Calculated properties

We ran N12 on orthorhombic Cd₂Hg₂SeTe₃ [Pmm2, orthorhombic] and found that its Hill-averaged shear modulus G_H is 14.40 GPa, its modulus of elasticity (Hill average) is 38.52 GPa, its VRH Poisson's ratio is 0.338, its longitudinal sound speed in the polycrystalline material is 2.952 km s⁻¹, its transverse elastic wave velocity in the polycrystal is 1.461 km s⁻¹ and its Θ_D (elastic) is 151.5 K.
We ran MS-PBEl on tetragonal MoGe₂ and found that its volume is 15.0 Å^3/atom. Experiment gives MoGe2 (Pnma) a volume of 15.65 Å³/atom (diffraction).
When Mg2SeTe [I-42d] (at 4.5 GPa) is calculated with HSE06, the calculated band gap is 3.59 eV.
When Y3Rh2Ag [P4/mmm] (-0.75% biaxial strain in the (001) plane) is calculated with PBEsol, the strain perpendicular to the (001) plane is 0.840 %.
When cubic Sr₆ZrO₈ [Fm-3m, cubic] (uniaxial strain ∥ [111]: +4.5%) is calculated with HSE06, the calculated band gap is 5.07 eV.
When InGa2Al3As6 [P3m1] (+1.5% biaxial strain in the (0001) plane) is calculated with DD-r2SCANH, the calculated lowest direct band-gap energy E_dir is 1.319 eV.
When rhombohedral CoWF₆ [R-3, rhombohedral] is calculated with HSE12s, the magnetic moment per atom is 0.12 μ_B/atom.
We ran PBEsol on rhombohedral Al₂SeS [R3m, rhombohedral] and found that its volume is 19.2 Å^3/atom.
We ran LDA on SbAlPAs [Cc] (on the lattice of TlAlPAs) and found that its calculated band gap is 0.00 eV.
When orthorhombic Pb₃GeS₃Se [Pmmm, orthorhombic] is calculated with HSEsol (remark: doubtful: the gap is so narrow that the bands may be crossed or inverted), the calculated band gap is 0.06 eV.
When tetragonal LaCoNiP₂ [I-4m2, tetragonal] is calculated with HSE06, the E_form is -1.05 eV per atom.
When NiAs-type MgSe [P63/mmc] is calculated with PBEsol, the volume is 20.3 Å^3/atom.
We ran r2SCAN on orthorhombic In₂Al₂P₃As [Amm2, orthorhombic] and found that its volume is 23.6 Å^3/atom.
When hexagonal Au₃Sn [P6₃/mmc, hexagonal] is calculated with r2SCAN, the volume is 19.3 Å^3/atom.
When cubic Al₄LaY [F-43m, cubic] is calculated with PET-OMAD-S (machine-learned potential), the lowest Γ-point phonon frequency excluding acoustic modes (imaginary reported as negative) is 116.2 cm-1.
When orthorhombic Sc₂HfN [Immm, orthorhombic] is calculated with PBEsol (remark: without LO-TO splitting), the ω_max(Γ) is 513 cm-1.